Calculated properties

## Al3PSb2 [Cm]
DFT (r2SCAN) results
theoretical largest E$_g$ near the Fermi energy: 1.133 eV
theoretical energy separation between the highest filled and lowest empty states: 1.133 eV

## ordered Cd$_{0.25}$Zn$_{0.75}$S [P-43m], mercury-for-zinc substitution, 1 of 12 replaced
vdW-DF-C09 results
theoretical largest E$_g$ near the Fermi energy: 1.472 eV
theoretical energy separation between the highest filled and lowest empty states: 1.472 eV
lab value: Cd0.25Zn0.75S (alloy, P63mc): band gap = 3.2 eV (film, optical absorption)

## ThOSe [P4/nmm]
DFT-PBEsol results
theoretical largest E$_g$ near the Fermi energy: 0.584 eV
theoretical energy separation between the highest filled and lowest empty states: 0.584 eV
lab value: band gap = 1.65 eV (single crystal, single-crystal optical absorption)

## SiO$_2$ (silicon(IV) oxide) [P6$_3$22], gallium-for-silicon substitution, 1 of 12 replaced
DFT (LDA) results
theoretical largest E$_g$ near the Fermi energy: 5.021 eV
theoretical energy separation between the highest filled and lowest empty states: 0.000 eV
lab value: undoped SiO2 (phase not stated): band gap = 9.0 eV (300 K)

## Bi3Sb3SeTe8 [P1]
hybrid DFT (HSE06) results
theoretical largest E$_g$ near the Fermi energy: 0.394 eV
theoretical energy separation between the highest filled and lowest empty states: 0.394 eV

## InGa$_3$TeSe$_3$ [P1]
HSE06@PBE results
theoretical largest E$_g$ near the Fermi energy: 1.039 eV
theoretical energy separation between the highest filled and lowest empty states: 1.039 eV

## B$_2$PN [P-4m2], neutral phosphorus-on-nitrogen antisite defect, 32-atom host supercell
DFT (r2SCAN) results
theoretical largest E$_g$ near the Fermi energy: 0.810 eV
theoretical energy separation between the highest filled and lowest empty states: 0.810 eV

## ordered Si$_{0.5}$Ge$_{0.5}$ [Imm2], arsenic-for-germanium substitution, doped at 1 in 16, biaxially strained by -1% in the (001) plane (tetragonal {100})
mBJ results
theoretical largest E$_g$ near the Fermi energy: 0.511 eV
theoretical energy separation between the highest filled and lowest empty states: 0.000 eV
lab value: Si0.5Ge0.5 (alloy, amorphous): optical gap = 1.45 eV (film, hydrogenated a-Si,Ge:H, about 50 at.% Ge, glow discharge, Tauc plot)

## Na3BiO4 [P2/c], Sn substituting for Bi, 1 in 4
r²SCAN+rVV10 results
theoretical largest E$_g$ near the Fermi energy: 1.892 eV
theoretical energy separation between the highest filled and lowest empty states: 0.435 eV
lab value: undoped Na3BiO4 (monoclinic, P2/c): band gap = 2.61 eV (powder)

## WSSe [P-3m1], neutral interstitial copper, +1.5% biaxial strain in the (0001) plane of the ordered structure, 24-atom supercell
PBE+D3(BJ) results
theoretical largest E$_g$ near the Fermi energy: 0.409 eV
theoretical energy separation between the highest filled and lowest empty states: 0.000 eV
lab value: WSSe (P3m1): optical gap = 1.84 eV (film, 1 layer, photoluminescence band centre)

## buetschliite (K$_2$CaC$_2$O$_6$)
DFT (LDA) results
theoretical largest E$_g$ near the Fermi energy: 4.091 eV
theoretical energy separation between the highest filled and lowest empty states: 4.091 eV

## antifluorite dipotassium monoxide [Fm-3m], neutral interstitial copper, 48-atom host supercell
DFT-PBEsol results
remark: doubtful
theoretical largest E$_g$ near the Fermi energy: 0.852 eV

## ordered GeS$_{0.5}$Se$_{0.5}$ [R3m]
DFT (LDA) results
theoretical largest E$_g$ near the Fermi energy: 0.259 eV
theoretical energy separation between the highest filled and lowest empty states: 0.259 eV
lab value: GeS0.5Se0.5 (alloy, Pnma): band gap = 1.38 eV (polarised absorption and photoreflectance)

## ScGa$_2$AlN$_4$ [P3m1]
SCAN results
theoretical largest E$_g$ near the Fermi energy: 2.694 eV
theoretical energy separation between the highest filled and lowest empty states: 2.694 eV

## In$_2$Ga$_2$SSe$_3$ [P3m1], at a (0001) biaxial strain of +1%, indices referred to the ordered structure's axes
DFT-PBE results
theoretical largest E$_g$ near the Fermi energy: 0.269 eV
theoretical energy separation between the highest filled and lowest empty states: 0.269 eV

## BaPbTi2O6 [P4mm], neutral Ti vacancy, 30-atom cell
DFT-PBEsol results
theoretical largest E$_g$ near the Fermi energy: 0.866 eV
theoretical energy separation between the highest filled and lowest empty states: 0.573 eV

## InSi$_{26}$C$_{27}$ [F-43m]
DFT (r2SCAN) results
theoretical largest E$_g$ near the Fermi energy: 1.355 eV
theoretical energy separation between the highest filled and lowest empty states: 0.000 eV

## Mg$_5$Zn$_2$O$_7$ [P-1]
PBE0@PBE results
theoretical largest E$_g$ near the Fermi energy: 5.322 eV
theoretical energy separation between the highest filled and lowest empty states: 5.322 eV

## ordered Sn$_{0.25}$Si$_{0.25}$Ge$_{0.5}$ [Cm]
hybrid DFT (HSE06) results
theoretical largest E$_g$ near the Fermi energy: 0.594 eV
theoretical energy separation between the highest filled and lowest empty states: 0.594 eV

## Sn$_2$GeSiO$_8$ [C2/m], neutral germanium-on-tin antisite defect, 36-atom host supercell
DFT (LDA) results
theoretical largest E$_g$ near the Fermi energy: 1.516 eV
theoretical energy separation between the highest filled and lowest empty states: 1.516 eV

## BaSb$_2$O$_6$ (barium metaantimonate) [P-31m], strontium-for-barium substitution, 1 of 6 replaced
DFT (r2SCAN) results
theoretical largest E$_g$ near the Fermi energy: 3.761 eV
theoretical energy separation between the highest filled and lowest empty states: 3.761 eV

## Cs2HfF6 [P-3]
HSE06@PBE results
theoretical largest E$_g$ near the Fermi energy: 9.795 eV
theoretical energy separation between the highest filled and lowest empty states: 9.795 eV

## InGaZnO$_4$ (indium gallium zinc oxide) [R3m], neutral gallium-on-indium antisite defect, 28-atom host supercell
HSE06@PBE results
theoretical largest E$_g$ near the Fermi energy: 2.983 eV
theoretical energy separation between the highest filled and lowest empty states: 2.983 eV
lab value: undoped InGaZnO4 (phase not stated): band gap = 3.4 eV

## Li$_8$SnO$_6$ (octalithium stannate) [R-3], lead-for-lithium substitution (3-fold site), x_Pb = 12.5%
DFT-PBEsol results
remark: doubtful: the moment doesn't fit the electron count, so bands are partly filled on this k-mesh
theoretical largest E$_g$ near the Fermi energy: 1.046 eV
theoretical energy separation between the highest filled and lowest empty states: 0.000 eV

## GeSi$_{11}$ [P1], arsenic-for-silicon substitution (site 4 of 6), 1 of 33 replaced
RPBE results
remark: doubtful: the k-points may have missed a band edge, or a crossing of bands
theoretical largest E$_g$ near the Fermi energy: 0.799 eV
theoretical energy separation between the highest filled and lowest empty states: 0.000 eV

## GeSi5 [P3m1]
vdW-DF results
theoretical largest E$_g$ near the Fermi energy: 0.611 eV
theoretical energy separation between the highest filled and lowest empty states: 0.611 eV

## ordered Mg$_{0.75}$Zn$_{0.25}$O [R-3m], neutral zinc-on-magnesium antisite defect (site 2 of 2), 32-atom host supercell
PBEsol0 results
theoretical largest E$_g$ near the Fermi energy: 5.656 eV
theoretical energy separation between the highest filled and lowest empty states: 5.656 eV

## HfSiO4 [I-4m2], Al substituting for Si, under +1% of biaxial strain in the (001) plane (on the ordered crystal's own axes), 1 in 4
DFT-PBE results
theoretical largest E$_g$ near the Fermi energy: 4.628 eV
theoretical energy separation between the highest filled and lowest empty states: 0.000 eV
lab value: undoped HfSiO4 (amorphous): band gap = 6.0 eV

## ordered SnS$_{0.5}$Se$_{1.5}$ [P3m1]
PBE+D3(BJ) results
theoretical largest E$_g$ near the Fermi energy: 0.525 eV
theoretical energy separation between the highest filled and lowest empty states: 0.525 eV

## LaYAl$_2$O$_6$ [R32]
optB86b-vdW results
theoretical largest E$_g$ near the Fermi energy: 4.551 eV
theoretical energy separation between the highest filled and lowest empty states: 4.551 eV

## Hf$_2$ZrS$_2$Se$_4$ [Cm], chlorine-for-selenium substitution (site 4 of 4), 1 of 12 replaced
PBE+D3(BJ) results
theoretical largest E$_g$ near the Fermi energy: 0.507 eV
theoretical energy separation between the highest filled and lowest empty states: 0.000 eV

## 2H-tungsten(IV) sulfide [P6$_3$/mmc]
hybrid DFT (HSE06) results
theoretical largest E$_g$ near the Fermi energy: 1.578 eV
theoretical energy separation between the highest filled and lowest empty states: 1.578 eV
lab value: band gap = 1.35 eV (2H, single crystal, 300 K, indirect, optical absorption)